Within r²SCAN, Sn2Co in I4/mcm is found to have a DOS near EF (about ±0.2 eV) of 0.455 states/eV per atom, an unscreened plasma energy averaged over polarisation directions of 4.638 eV, a Drude plasma frequency for light polarized in the basal plane of 4.989 eV, an intraband plasma frequency ωp (E ∥ c) of 3.839 eV, a direction-averaged ρλ of 14.03 10⁻¹⁶ Ω m² and an in-plane ρλ product of 12.19 10⁻¹⁶ Ω m². Within r2SCAN+D3(BJ), CuRuTi2 in P4mm, tetragonal is found to have a DOS near EF (about ±0.2 eV) of 0.863 states/eV per atom and a Fermi velocity averaged over the Fermi surface of 2.869 10⁵ m/s. Within PBE, ZrSiO in P4/nmm, tetragonal is found to have a DOS near EF (about ±0.2 eV) of 0.187 states/eV per atom. Ru2CaP2 in I4/mmm, tetragonal (keeping the CaNi2P2 lattice) was studied in PBE, where its DOS near EF (about ±0.2 eV) equals 0.312 states/eV per atom. YAu in Pm-3m (on the lattice of YCu) was studied in PBEsol, where its DOS near EF (about ±0.2 eV) equals 0.627 states/eV per atom and its Fermi velocity averaged over the Fermi surface equals 6.291 10⁵ m/s. Ga2LiGe in Fm-3m, cubic was studied in SCAN, where its DOS near EF (about ±0.2 eV) equals 0.573 states/eV per atom. Within PBE, AlTa in Pm-3m, cubic is found to have a DOS near EF (about ±0.2 eV) of 0.934 states/eV per atom. Within r²SCAN, D022 Al3V (at a pressure of 6 GPa) (remark: doubtful) is found to have a DOS near EF (about ±0.2 eV) of 0.149 states/eV per atom. Within PBEsol, VInNAs in R3m, rhombohedral (remark: doubtful) is found to have a DOS near EF (about ±0.2 eV) of 0.793 states/eV per atom and a Fermi velocity averaged over the Fermi surface of 3.611 10⁵ m/s. Pd2Si in Fm-3m, cubic was studied in r²SCAN, where its DOS near EF (about ±0.2 eV) equals 0.557 states/eV per atom and its Fermi velocity averaged over the Fermi surface equals 5.936 10⁵ m/s. NbSiAs in P4/nmm, tetragonal (-3.6% biaxial strain in (001), no Poisson relaxation) was studied in LDA, where its DOS near EF (about ±0.2 eV) equals 0.176 states/eV per atom. Within LDA+SOC, Al5NbTaTi in P4/mmm, tetragonal is found to have a DOS near EF (about ±0.2 eV) of 0.356 states/eV per atom. Within LDA, TaSiC2 in P-4m2, tetragonal is found to have a DOS near EF (about ±0.2 eV) of 0.511 states/eV per atom, a Fermi velocity averaged over the Fermi surface of 4.131 10⁵ m/s, an unscreened plasma energy averaged over polarisation directions of 4.675 eV, a Drude plasma frequency for light polarized in the basal plane of 5.062 eV, an intraband plasma frequency ωp (E ∥ c) of 3.783 eV and a direction-averaged ρλ of 10.80 10⁻¹⁶ Ω m². Within PBE, hcp Re (+1.2% isotropic strain within the (0001) plane) is found to have a DOS near EF (about ±0.2 eV) of 0.877 states/eV per atom, a Fermi velocity averaged over the Fermi surface of 4.583 10⁵ m/s, an elastic strain energy of 9.578 meV atom⁻¹ and a mean in-plane normal stress in the tension-positive convention of 7.971 GPa. zinc-blende SnGe (+1.5% isotropic strain within the (001) plane) was studied in r²SCAN, where its DOS near EF (about ±0.2 eV) equals 0.019 states/eV per atom, its elastic strain energy equals 3.382 meV atom⁻¹ and its mean in-plane normal stress in the tension-positive convention equals 1.326 GPa. Within vdW-DF2, MoWGeSi in Pmm2, orthorhombic is found to have a DOS near EF (about ±0.2 eV) of 0.429 states/eV per atom and a Fermi velocity averaged over the Fermi surface of 3.727 10⁵ m/s. Ag3Ti in P4/mmm, tetragonal was studied in r²SCAN, where its DOS near EF (about ±0.2 eV) equals 0.755 states/eV per atom, its Fermi velocity averaged over the Fermi surface equals 4.069 10⁵ m/s, its unscreened plasma energy averaged over polarisation directions equals 5.286 eV, its Drude plasma frequency for light polarized in the basal plane equals 5.592 eV, its intraband plasma frequency ωp (E ∥ c) equals 4.613 eV and its direction-averaged ρλ equals 9.378 10⁻¹⁶ Ω m². Within r²SCAN, AuCu3-type In3Y in Pm-3m, cubic (+0.5% isotropic strain within the (001) plane) is found to have a DOS near EF (about ±0.2 eV) of 0.420 states/eV per atom, a Fermi velocity averaged over the Fermi surface of 7.583 10⁵ m/s, an unscreened plasma energy averaged over polarisation directions of 6.520 eV, a Drude plasma frequency for light polarized in the basal plane of 6.430 eV, an intraband plasma frequency ωp (E ∥ c) of 6.696 eV and a direction-averaged ρλ of 11.12 10⁻¹⁶ Ω m². Experiment gives Cu2Mg (Fd-3m) a shear modulus of 36 GPa (Voigt average from measured stiffnesses). Cu2Mg in P6/mmm, hexagonal was studied in PBEsol, where its DOS near EF (about ±0.2 eV) equals 0.339 states/eV per atom, its Fermi velocity averaged over the Fermi surface equals 10.22 10⁵ m/s, its Voigt–Reuss–Hill shear modulus equals 41.00 GPa, its polycrystalline Young's modulus (Hill) equals 107.5 GPa, its elastic stiffness c11 equals 185.5 GPa and its elastic stiffness c12 equals 87.65 GPa. θ-TaN was studied in r²SCAN, where its DOS near EF (about ±0.2 eV) equals 0.027 states/eV per atom. Within PBE, WRu2 in I4/mmm is found to have a DOS near EF (about ±0.2 eV) of 1.271 states/eV per atom and a Fermi velocity averaged over the Fermi surface of 4.130 10⁵ m/s. Within r²SCAN, AuCuPd2 in P3m1, trigonal is found to have a DOS near EF (about ±0.2 eV) of 0.676 states/eV per atom, a Fermi velocity averaged over the Fermi surface of 4.584 10⁵ m/s, an unscreened plasma energy averaged over polarisation directions of 5.750 eV, a Drude plasma frequency for light polarized in the basal plane of 6.051 eV, an intraband plasma frequency ωp (E ∥ c) of 5.094 eV and a direction-averaged ρλ of 9.069 10⁻¹⁶ Ω m². NiRu in P-3m1, trigonal was studied in r²SCAN, where its DOS near EF (about ±0.2 eV) equals 1.321 states/eV per atom and its Fermi velocity averaged over the Fermi surface equals 2.941 10⁵ m/s. Measurements on PdTe2 (P-3m1) find a plasma energy of 4.5 eV (in the basal plane, 10 K, infrared reflectivity). Within PBEsol, 1T-PdTe2 is found to have a DOS near EF (about ±0.2 eV) of 0.479 states/eV per atom, a Fermi velocity averaged over the Fermi surface of 6.661 10⁵ m/s, an unscreened plasma energy averaged over polarisation directions of 5.774 eV, a Drude plasma frequency for light polarized in the basal plane of 5.973 eV, an intraband plasma frequency ωp (E ∥ c) of 5.353 eV and a direction-averaged ρλ of 12.49 10⁻¹⁶ Ω m².